Simulation summary

- Hg2ZnS3 (Pc): r2SCAN+rVV10 net magnetization 0.00 μ_B/atom
- Ca2CrOsO6 (P21/c): r2SCAN+U net magnetization 0.00 μ_B/atom
- monoclinic Ru3Si (P21/m): DFT (r2SCAN) net magnetization 0.00 μ_B/atom
- Mg2Al2O5 (Cm): DFT (r2SCAN) net magnetization 0.00 μ_B/atom
- cubic RbBeSb (P213): DFT (r2SCAN) net magnetization 0.00 μ_B/atom
- trigonal LaGa3O3 (P-3m1): DFT (r2SCAN) net magnetization 0.00 μ_B/atom
- ZrTiAs2Te2 (Pmmm): r2SCAN+rVV10 net magnetization 0.00 μ_B/atom
- Mn2Ti3N5 (R-3m): DFT (r2SCAN) net magnetization 0.00 μ_B/atom
- monoclinic copper oxoselenite (Cu2O(SeO3)) (Cc): r2SCAN+U+rVV10 net magnetization 0.00 μ_B/atom [measured: Cu2O(SeO3) (P213): net moment = 0.143 μB/atom (at 2 K, by SQUID magnetometry, on a single crystal)]
- tetragonal Mo7ReSi16 (P4/mmm): DFT (PBEsol) net magnetization 0.00 μ_B/atom
- hexagonal NbVSe4 (P63/mmc): r2SCAN+rVV10 net magnetization 0.00 μ_B/atom
- LiScNb2Fe4P4 (Pmma): DFT (r2SCAN) net magnetization 0.00 μ_B/atom